Computed values

We ran r2SCAN0 on Ba₃SrCu₂Si₄O₁₄ [No. 8] and found that its largest local spin magnetic moment μ_spin is 0.820 Bohr magnetons and its energy relative to the composition-weighted average of Ba₂CuSi₂O₇ and Sr₂CuSi₂O₇ in their P4̄21m forms is -0.258 meV per atom. We ran DFT-r2SCAN on the (101) surface plane of GdFe₂B₂ [No. 139] (10.0 Å thick) and found that its largest local spin magnetic moment μ_spin is 6.969 Bohr magnetons. We ran DFT-PBEsol on As replacing O (As_O) (site 2 of 3) in h-Fe₃O₄ [No. 63] (substituted fraction x = 1/24) and found that its largest local spin magnetic moment μ_spin is 3.554 Bohr magnetons. We ran DFT-PBEsol on the (001) surface plane of KMnCl₃ [No. 11] (8.0 Å thick) (remark: not the ground state) and found that its largest local spin magnetic moment μ_spin is 4.271 Bohr magnetons. When KRuO3 [P21/c] is calculated with N12-SX, the largest local spin magnetic moment μ_spin is 0.634 Bohr magnetons. When the (001) surface plane of monoclinic CoGeO₃ (7.4 Å thick) is calculated with r2SCAN+rVV10, the largest local spin magnetic moment μ_spin is 2.637 Bohr magnetons. When Ba₂PrSbO₆ [No. 148] is calculated with HSEsol, the largest local spin magnetic moment μ_spin is 1.898 Bohr magnetons. When Rb2CrF5 [P4/mmm] is calculated with v2-sregTM, the largest local spin magnetic moment μ_spin is 2.764 Bohr magnetons. We ran DFT-PBEsol on a (0001)-oriented slab of Ba₂NiF₆ (~9 Å thick, indexed on the ordered crystal's axes, outermost Ba replaced by Ca) and found that its largest local spin magnetic moment μ_spin is 1.657 Bohr magnetons. We ran LMBJ on MgLa₂CoO₆ [No. 148] and found that its largest local spin magnetic moment μ_spin is 0.683 Bohr magnetons. We ran r2SCAN+D3(BJ)-ATM on neutral interstitial F (Fᵢ) in K₄H₂ClBr [No. 10] (32-atom supercell) (remark: doubtful: the result may have an error that comes from the set-up or the analysis) and found that its largest local spin magnetic moment μ_spin is 0.023 Bohr magnetons. When Mg₂NiO₃ [No. 164] is calculated with PBEsol+U, the largest local spin magnetic moment μ_spin is 1.769 Bohr magnetons. When CuB₂SnO₆ [No. 2] is calculated with r2SCAN+rVV10, the largest local spin magnetic moment μ_spin is 0.737 Bohr magnetons. When Cu₃Nb₂O₈ [No. 2] is calculated with BEEF-vdW (remark: not the ground state), the largest local spin magnetic moment μ_spin is 0.591 Bohr magnetons. In the lab, it shows an ordered moment of 0.69 μB (triclinic, polar helicoidal magnetic phase, powder, for Cu, 1.6 K). When a neutral Ac interstitial in AcCuTeO6 [P312] (27-atom cell) is calculated with DFT-HSE06, the largest local spin magnetic moment μ_spin is 0.753 Bohr magnetons. We ran DFT (LDA) on a neutral Cl vacancy in CsMnBiCl6 [P312] (27-atom cell) and found that its largest local spin magnetic moment μ_spin is 4.768 Bohr magnetons. When a sheet of NiTa2F12 [P-1] (2 layers) is calculated with DFT-HSE06, the largest local spin magnetic moment μ_spin is 1.811 Bohr magnetons. We ran r2SCAN0 on Ni₂SiO₄ spinel and found that its largest local spin magnetic moment μ_spin is 1.754 Bohr magnetons. In the lab, Ni2SiO4 (Pnma) shows an ordered moment of 2.03 μB (for Ni, 2 K, neutron powder diffraction). We ran DD-r2SCANH on Re substituting for Sn in La2Sn2O7 pyrochlore (1 in 8) (remark: doubtful: the result may have an error that comes from the set-up or the analysis) and found that its largest local spin magnetic moment μ_spin is 1.873 Bohr magnetons. When Li2CoSnS4 [Pc] is calculated with DFT-PBEsol, the largest local spin magnetic moment μ_spin is 2.131 Bohr magnetons. When the (001) surface of ScCrO3 [Pnma] (7.5 Å film) is calculated with DFT-r2SCAN (remark: not the ground state), the largest local spin magnetic moment μ_spin is 2.519 Bohr magnetons. We ran r2SCAN+rVV10 on the (010) surface plane of MgVO₃ [No. 63] (15.2 Å thick) and found that its largest local spin magnetic moment μ_spin is 0.800 Bohr magnetons. We ran HLE16 on the (100) surface of SmScO3 [Pnma] (8.6 Å film) and found that its largest local spin magnetic moment μ_spin is 5.632 Bohr magnetons. We ran vdW-DF-C09 on MgVO₂ [No. 12] and found that its largest local spin magnetic moment μ_spin is 2.165 Bohr magnetons.